Computed values

We ran r2SCAN+rVV10 on tungsten dioxydibromide (Fmm2) and found that its volume per atom is 22 Å³/atom. When Th₂Fe₁₅Al₂ (R3̄m) is calculated with r²SCAN, the maximum on-site magnetic moment is 2.77 μ_B, the μ_0M is 1.54 T, the magnitude of the spin polarization at the Fermi level is 50 % and the FM stabilisation energy against the most favourable competing order is 179 meV per magnetic atom. When Ca₂I₂O₇ (C2/m) is calculated with HSE, the computed smallest direct gap is 4.12 eV. We ran r²SCAN on CeCoSi (P4/nmm) and found that its ρ is 6.73 g/cm3 and its atomisation energy per atom is 5.09 eV atom⁻¹. We ran r²SCAN on Ca2Rh3B (R-3m) and found that its ρ is 7.09 g/cm3, its atomisation energy per atom is 4.78 eV atom⁻¹ and its density of states at the Fermi level is 0.341 per eV per atom. We ran r²SCAN on KCu₂Mo₂Cl₉ (P6̄) and found that its formation energy is -1.2 eV atom⁻¹. When Mg(ClO₄)₂·2H₂O (C2/m) is calculated with r²SCAN, the r2SCAN electronic dielectric constant is 2.29. When Si₄B₂₈O₂₉S₁₄ (P1) is calculated with r2SCAN+rVV10, the formation energy is -1.8 eV atom⁻¹. We ran r²SCAN on HfGa2-type TiAl₂ and found that its volume per atom is 16 Å³/atom. Experiment gives TiAl2 (Cmmm) a volume of 16.09 Å³/atom (diffraction). We ran GGA-PBE on CeNi₂Al₅ (Immm) and found that its bulk modulus B is 97 GPa. When Zr₃Re₃Si₂B (P6̄2m) is calculated with r²SCAN, the formation energy is -0.7 eV atom⁻¹. When nickel ferrite (Pmma) is calculated with r2SCAN+U, the ρ is 5.23 g/cm3. As measured, NiFe2O4 (trevorite, Fd-3m) has a density of 5.165 g/cm³ (natural mineral, minor Fe, Mg and silica impurity).